Calculated properties

[DFT (r2SCAN)] Pd8Ag3 in C2/m: volume = 15.6 Å³/atom
[PET-MAD-S 1.6 (machine-learned potential)] TaMo3Ru10Co2 in I4/mmm, no. 139, at 2.5 GPa: volume = 13.6 Å³/atom
[rVV10] C3H5N3O4 in Cc, no. 9, at 3 GPa: volume = 8.3 Å³/atom; vs measured: C3H5N3O4 (Cc) at ambient pressure: volume 9.47 Å³/atom (173 K, diffraction)
[DFT (PBEsol)] Sr2UCu2S5 in C2/m, no. 12, +1% uniaxial strain along [001]: volume = 20.7 Å³/atom
[DFT (PBEsol)] Al2SSeTe in P1 (remark: doubtful: it relaxed to a cell whose proportions differ from the given one's by over 8%): volume = 25.9 Å³/atom
[hybrid DFT (HSE06)] RbCrS2O8 in P-3, no. 147: volume = 14.3 Å³/atom
[MEAM (force field)] NiFeCo6 in Cmmm, no. 65: volume = 11.2 Å³/atom
[DFT (r2SCAN)] KAlSe2 in I4/mcm, no. 140, +1.2% biaxial strain in the (001) plane: volume = 26.8 Å³/atom
[PET-OMAD-S (machine-learned potential)] BaPb2Te3 in P-3m1, no. 164: volume = 36.3 Å³/atom
[DFT (r2SCAN)] rock-salt YN, -1% uniaxial strain along [001]: volume = 14.6 Å³/atom; vs measured: unstrained YN (Fm-3m): volume 14.50 Å³/atom (diffraction)
[PBE+U] Li2MnAs2O7 in C2/c, no. 15: volume = 14.8 Å³/atom
[r2SCAN+D3(BJ)] Sn2PtS6 in C2/m, no. 12, -1% biaxial strain in the (001) plane: volume = 21.4 Å³/atom